Computed values

Calculations on ordered MgTe₀.₂₅Se₀.₇₅ (#221) with r²SCAN+rVV10 yield a calculated density of 4.39 g cm⁻³, an E_compound − E_competing phases of 56 meV/atom and a cohesive energy of the solid of 3.54 eV/atom.
With r²SCAN, we obtain for KHf3N4 (R3m) an atomic volume of 13.5 Å^3/atom.
Calculations on GdGa₁₈B₅N₂₄ (#1) with r²SCAN (remark: the magnetic order is undecided) yield a magnetization M of 0.15 μ_B/atom.
With r²SCAN, we obtain for B20 FeGe (P213) a magnetization M of 0.00 μ_B/atom. When it is measured, the net moment is 0.5 μB/atom (on a bulk sample).
Calculations on the KNa₂NbS₄ (101) surface (#114) (against: InP) with band alignment (HSE06, as a correction to r²SCAN+rVV10) (remark: about 1.8 eV more on a face of like energy) yield a HSE06 valence band offset (hole barrier) from InP at the most stable surface of -0.72 eV.
With HSE06, we obtain for Sr₃SiO₅ (#130) a calculated E_g^dir of 5.59 eV and a bandgap calculated with spin–orbit coupling (SOC) of 5.56 eV.
Calculations on RuZnSn (#63) with r²SCAN yield an atomic volume of 16.1 Å^3/atom.
Calculations on the orthorhombic YF₃ (101) surface with r²SCAN yield an IP of 9.18 eV.
With r²SCAN+rVV10, we obtain for YPS4 (I41/acd) a bulk elastic modulus of 48 GPa.
With HSE06, we obtain for TlSc3S5 (P21/m) a calculated E_gap of 2.13 eV.
Calculations on N on O's site in Pt2ThO4 (I41/a) with a hydrogen-like model (on r²SCAN's band mass) (remark: a hydrogen-like estimate) yield a depth of the impurity acceptor level above the top of the valence band of 0.04 eV and an ionisation energy of the defect's deepest level with respect to the closer band edge of 0.04 eV.
With r²SCAN+rVV10, we obtain for CsKPbSnBr₂Cl₄ (#2) a calculated E_g^dir of 2.02 eV.
Calculations on the YRh₅ (112̄0) surface (#191) with r²SCAN yield a surface energy γ of 2.01 J/m2.
Calculations on the Li₂TlCa₄InO₈ (110) surface (#99) with r²SCAN+rVV10 yield an E_vac − E_CBM (semilocal DFT) of 3.13 eV and a depth of the valence band maximum below the vacuum level in semilocal DFT of 3.80 eV.
With r²SCAN+rVV10, we obtain for Ta₄₉As₆Se₁₇ (#6) a modulus of rigidity of 63 GPa and a Young modulus of 157 GPa.
Calculations on pyroxene-type BiGaO₃ with HSE06 yield a calculated E_g^dir of 3.17 eV.
Calculations on the (113) surface of Nb4Al (Fmmm) with r²SCAN yield a surface energy γ of 2.28 J/m2.
With PBEsol, we obtain for ScAlW₃O₁₂ (#198) a calculated density of 4.53 g cm⁻³ and an E_compound − E_competing phases of 32 meV/atom.
With r²SCAN, we obtain for Ca₃Sc₇Pt₉ (#160) a heat of formation of -1.19 eV/atom.
With r²SCAN+rVV10, we obtain for Ba₆Sc₂HfNbO₁₂Br₂ (#99) a Wulff-averaged surface energy of 0.43 J/m2, an area fraction of the dominant facet family in the Wulff shape of 73 % and a Wulff shape elongation of 1.
Calculations on WMo₃BC₃ (#187) with r²SCAN yield a modulus of rigidity of 216 GPa and a Young modulus of 536 GPa.
With r²SCAN, we obtain for TiTaReAg (P4/nmm) a bulk elastic modulus of 192 GPa.
With r²SCAN, we obtain for Lu2(CN2)3 (P6/mmm) a heat of formation of -0.89 eV/atom.
Calculations on Be2InAsTe2 (Cmc21) with HSE06 yield a calculated E_g^dir of 2.53 eV and a bandgap calculated with spin–orbit coupling (SOC) of 1.88 eV.